DFT results

At the HSE06@PBE level, rhombohedral ordered In₀.₅Ga₀.₅AlO₃ in R3 (-3% uniaxial strain along [11-20]) shows a calculated band gap of 4.8 eV.
At the HSE06@PBE level, monoclinic Y₂GeSiO₇ in Cm (+1.5% uniaxial strain along [001]) shows a calculated band gap of 6.2 eV.
According to rVV10, a sheet of Sn2Ge2SSe3 (+1% biaxial strain in its plane) has a calculated band gap of 0.9 eV.
According to HSE06@PBE, a 2D form of Hf₂SnS₃Se₃ (+3% biaxial strain in its plane) has a calculated band gap of 1.4 eV.
According to RPBE, high quartz (silica) has a calculated band gap of 5.9 eV. Experiment gives SiO2 (amorphous, fused silica) a band gap of 9.0 eV (298 K).
At the HSE06@PBE level, a 2D form of As₂S₃ (arsenic(III) sulfide) shows a calculated band gap of 2.8 eV.
At the HSE06 level, a 2D form of InS (indium monosulfide) shows a calculated band gap of 2.9 eV.
At the GGA-PBE level, cubic InGe in F4̄3m shows a calculated band gap of 0.0 eV.
At the HSE06 level, SnSe2 in I-42d (on the lattice of SnS2) shows a calculated band gap of 2.1 eV. In the lab, SnSe2 (P-3m1) shows a band gap of 1.0 eV (n-type).
According to HSE06@PBE, monoclinic Cd₂ZnS₃ in C2 (+2% biaxial strain in the (001) plane, other dimensions held) has a calculated band gap of 2.2 eV.
At the PBEsol0 level, diamond (carbon) (+1.5% uniaxial strain along [001]) shows a calculated band gap of 6.2 eV. As measured, unstrained C (diamond, Fd-3m) has a band gap of 5.5 eV (bulk).
According to HSE06, thortveitite-type cadmium pyrovanadate (-2.4% biaxial strain in the (001) plane) has a calculated band gap of 3.9 eV.
According to GGA-PBEsol, tetragonal lithium indium oxide (+2% uniaxial strain along [001]) has a calculated band gap of 1.9 eV. When unstrained LiInO2 (tetragonal, I41/amd) is measured, the band gap is 4.0 eV (powder, UV-vis diffuse reflectance).
At the GGA-PBEsol level, LiHg6Cd in P4/mmm (on the lattice of LiAu6Cd) shows a calculated band gap of 0.0 eV.
According to RPBE, tetragonal CaPbTi₂O₆ in P4/mmm (at 8 GPa) has a calculated band gap of 2.0 eV.
At the vdW-DF-cx level, SnSSe in P-3m1 shows a calculated band gap of 0.6 eV. In the lab, SnSSe (alloy, P-3m1) shows a band gap of 1.59 eV (nanostructure, diffuse reflectance).